Simulation summary

| Compound | Symmetry | System | observed | Method | Remark | Result |
|---|---|---|---|---|---|---|
| CuPt-ordered Ga2PAs(11-20) surface | - | thickness t = 4.0 Å | - | PBEsol+D3 | - | VBM depth below vacuum 5.40 eV |
| orthorhombic Ta2Se5 | #59 | free-standing 2D crystal, number of layers: 2 | - | PBE+D3(BJ) | - | electron affinity 5.43 eV |
| high quartz (SiO2) | - | - | SiO2 (amorphous, fused silica): band gap 8.9 eV | HSEsol | - | calculated band gap 7.35 eV |
| B2AsSb | R3m | (11-20) surface, 7.2 Å film | - | revTPSS | doubtful: it includes the strain energy of another functional's geometry | surface energy 1.18 J/m^2 |
| Ta2NbMo4 | Fmm2 | W substituting for Mo (site 3 of 4), 12.5% W | - | GGA-PBE | - | electronic density of states near the Fermi level (within about 0.4 eV) 0.679 states/eV per atom |
| monoclinic ZrTiO4(010) surface | #11 | thickness t = 5.4 Å | - | GGA-PBEsol | - | surface energy 1.11 J/m^2 |
| tetragonal Ru2Al3(001) surface | #139 | thickness t = 7.1 Å | - | MACE-MPA-0 (machine-learned potential) | - | surface energy 1.45 J/m^2 |
| triclinic YTaBr2Cl6 | #1 | - | - | DFT-LDA | doubtful: it includes the strain energy of another functional's geometry | mixing energy relative to YTaCl8 and YTaBr8 in the P2 structure 0.653 meV atom⁻¹ |
| Al2PSb | P3m1 | (11-20) surface, 12.3 Å film | - | RPBE+D3 | - | electron affinity 3.85 eV |
| monoclinic Sn3Si7 | #8 | neutral Si vacancy (site 1 of 7), 30-atom supercell, Sn-rich conditions | - | r²SCAN | doubtful | formation energy E_f 2.03 eV |
| monoclinic InAl2GaAs3Sb(010) surface | #8 | thickness t = 10.4 Å | - | GGA-PBEsol | - | VBM depth below vacuum 5.01 eV |
| CsCl-type ZnAg | - | - | a = 3.16 Å (β', cP2) | GGA-PBE | - | a-axis lattice constant 3.179 Å |
| tetragonal TiVO4(100) surface | #113 | thickness t = 9.1 Å | - | r2SCAN+D3(BJ)-ATM | - | VBM depth below vacuum 5.77 eV |
| tetragonal CrB(110) surface | #141 | thickness t = 5.1 Å | - | SevenNet-0 (machine-learned potential) | - | surface energy 3.11 J/m^2 |
| tetragonal HfZr2SnO8 | #111 | - | - | GGA-PBE | - | bulk elastic modulus 211 GPa |
| orthorhombic Si4GeC3 | #35 | substitutional Bi on the Ge site, -3% biaxial strain in the (110) plane (indexed on the ordered cell), 1 in 4 | - | PET-OMAD-S (machine-learned potential) | - | substitution energy E_sub 3.60 eV |
| monoclinic HfSnTe4 | #10 | - | - | PBE+D3(BJ) | - | E_f -0.43 eV per atom |
| rhombohedral MgZnO2 | #160 | - | MgZnO2 (alloy, P63mc): band gap 4.5 eV (film) | GGA-PBE | - | calculated lowest direct band-gap energy E_dir 1.712 eV |
| hexagonal close-packed Al(10-10) surface | - | thickness t = 14.8 Å | Al (Fm-3m): mean surface energy 0.98 J/m² | SevenNet-l3i5 (machine-learned potential) | - | surface energy 0.67 J/m^2 |
| tetragonal Sc2Cd2InGaC4 | #121 | - | - | GGA-PBE | - | CBM effective mass 0.20 m_e |
| beta-Si3N4 | #176 | substitutional O on the N site (site 2 of 2), 1 out of 16 | - | PBE+D3(BJ) | doubtful: it includes the strain energy of another functional's geometry | substitution energy E_sub 1.13 eV |
| scheelite ZrGeO4(001) surface | - | thickness t = 10.5 Å | - | LAK | - | calculated lowest direct band-gap energy E_dir 4.725 eV |
| SiGeS2Se2 | - | substitutional Sb on the Ge site in a sheet, dopant: Sb, 25% | - | WC | doubtful: the k-mesh, or the interpolation on it, may be too coarse | electron work function 5.36 eV |
| 4H diamond (C) | P63/mmc | (0001) surface, 16.5 Å film, hydrogen-capped | - | r²SCAN | - | VBM depth below vacuum 3.30 eV |
| Ge2Sb2S5 | Cm | - | - | GGA-PBEsol | - | E_f -0.25 eV per atom |
| hexagonal KMgAs(11-20) surface | #186 | thickness t = 8.9 Å | - | revTPSS | - | VBM depth below vacuum 2.65 eV |
| InSb-I | - | neutral In vacancy, 32-atom supercell, Sb-rich conditions | - | DFT-LDA | doubtful | formation energy E_f 2.13 eV |
| cubic ReO3 | - | substitutional Nb on the Re site, 1 out of 8 | - | PET-MAD-S 1.6 (machine-learned potential) | - | substitution energy E_sub -3.13 eV |
| orthorhombic In2GaPAs2 | #44 | - | - | GGA-PBEsol | - | volume 25.3 Å³/atom |
| tetragonal Fe5Rh4Co | #83 | substitutional Pt on the Fe site (8-fold site), dopant: Pt, 10% | - | GGA-PBE | - | total spin magnetic moment of the cell 39.05 Bohr magnetons; largest atomic spin magnetic moment 3.165 Bohr magnetons |
| rhombohedral VCrF6 | #148 | - | - | r²SCAN | - | volume 11.9 Å³/atom |
| B2NP | P3m1 | Ge substituting for P, 1 in 9 | - | GGA-PBE | - | substitution energy E_sub 2.37 eV |